{"formula": "MnFeF₅ (manganese iron fluoride)", "sg": "#5", "xc": "r2SCAN+U", "volume [Å³/atom]": 12.4}
{"formula": "Mn₂GeP", "sg": "#187", "xc": "r2SCAN", "volume [Å³/atom]": 15.2}
{"formula": "fergusonite LuNbO4", "sg": "C2/c", "xc": "r2SCAN", "volume [Å³/atom]": 11.9}
{"formula": "La2NiAu", "sg": "Amm2", "xc": "r2SCAN", "volume [Å³/atom]": 25.6}
{"formula": "RbAuBr₂ (rubidium gold bromide)", "sg": "#166", "xc": "r2SCAN+rVV10", "volume [Å³/atom]": 32.0}
{"formula": "wurtzite LaN", "sg": "P63mc", "measured": "LaN (Fm-3m): volume 18.62 Å³/atom (diffraction)", "xc": "r2SCAN", "volume [Å³/atom]": 22.1}
{"formula": "NiMnSe2", "sg": "Pmc21", "xc": "r2SCAN+rVV10", "volume [Å³/atom]": 21.9}
{"formula": "lithium nickel phosphate", "sg": "#7", "measured": "LiNiPO4 (Pnma): volume 9.81 Å³/atom (diffraction)", "xc": "r2SCAN+U", "volume [Å³/atom]": 11.6}
{"formula": "intermetallic WReNi₂Ir₂", "sg": "#11", "xc": "r2SCAN", "volume [Å³/atom]": 13.3}
{"formula": "manganous oxide", "sg": "#119", "measured": "MnO (Fm-3m): volume 11.02 Å³/atom (diffraction)", "xc": "r2SCAN+rVV10", "volume [Å³/atom]": 12.6}
{"formula": "Fe3(PO4)2", "sg": "P21/c", "measured": "volume 11.48 Å³/atom (10 K, diffraction)", "xc": "r2SCAN+U", "volume [Å³/atom]": 12.9}
{"formula": "NaPtGe (sodium platinum germanide)", "sg": "#121", "xc": "r2SCAN", "volume [Å³/atom]": 19.7}
{"formula": "NaCrH₃ (sodium chromium hydride)", "sg": "#62", "xc": "r2SCAN", "volume [Å³/atom]": 9.9}
{"formula": "Ni₂Al₂O₅ (nickel aluminum oxide)", "sg": "#12", "xc": "r2SCAN+U", "volume [Å³/atom]": 9.3}
{"formula": "Tl₂PdF₄ (thallium palladium fluoride)", "sg": "#139", "xc": "r2SCAN", "volume [Å³/atom]": 18.0}
{"formula": "Ba₂ZnP₂ (barium zinc phosphide)", "sg": "#72", "xc": "PBE", "volume [Å³/atom]": 28.9}
{"formula": "NaZnScF₆ (sodium zinc scandium fluoride)", "sg": "#102", "xc": "r2SCAN", "volume [Å³/atom]": 12.8}
{"formula": "La2Mn7O10", "sg": "I-4m2", "xc": "r2SCAN+U", "volume [Å³/atom]": 14.0}
{"formula": "CsAu3S2", "sg": "P-3m1", "measured": "volume 28.11 Å³/atom (diffraction)", "xc": "r2SCAN", "volume [Å³/atom]": 30.0}
{"formula": "V4BeGeC2", "sg": "P-6m2", "xc": "r2SCAN", "volume [Å³/atom]": 11.2}
{"formula": "Lu₂Ni₉AlH (lutetium nickel aluminum hydride)", "sg": "#38", "xc": "r2SCAN", "volume [Å³/atom]": 12.3}
{"formula": "Na₂CdCl₄ (sodium cadmium chloride)", "sg": "#74", "xc": "r2SCAN", "volume [Å³/atom]": 26.1}
{"formula": "A7 P", "sg": "R-3m", "measured": "P (Cmce): volume 19.03 Å³/atom (293 K, diffraction)", "xc": "PBE", "volume [Å³/atom]": 16.1}
{"formula": "MgCo(TeO₃)₂", "sg": "#26", "xc": "r2SCAN+U", "volume [Å³/atom]": 14.8}
{"formula": "Cs₂Au₂Si (cesium gold silicide)", "sg": "#227", "xc": "PBE", "volume [Å³/atom]": 35.5}
{"formula": "PbPtO₄ (lead platinum oxide)", "sg": "#11", "xc": "HSE06", "volume [Å³/atom]": 13.1}
{"formula": "TlAuS (thallium gold sulfide)", "sg": "#63", "xc": "r2SCAN+rVV10", "volume [Å³/atom]": 26.0}
{"formula": "Rb2Cd2O3", "sg": "P21/c", "xc": "r2SCAN", "volume [Å³/atom]": 19.4}
{"formula": "BaHgSe₂ (barium mercury selenide)", "sg": "#26", "measured": "volume 30.76 Å³/atom (153 K, diffraction)", "xc": "PBE", "volume [Å³/atom]": 32.4}
{"formula": "Hf₇Ti₂Se (hafnium titanium selenide)", "sg": "#187", "xc": "r2SCAN", "volume [Å³/atom]": 20.9}
{"formula": "FeZrF6", "sg": "P-1", "xc": "r2SCAN+U", "volume [Å³/atom]": 15.5}
{"formula": "Ba2HgSb2", "sg": "Ibam", "xc": "PBE", "volume [Å³/atom]": 38.9}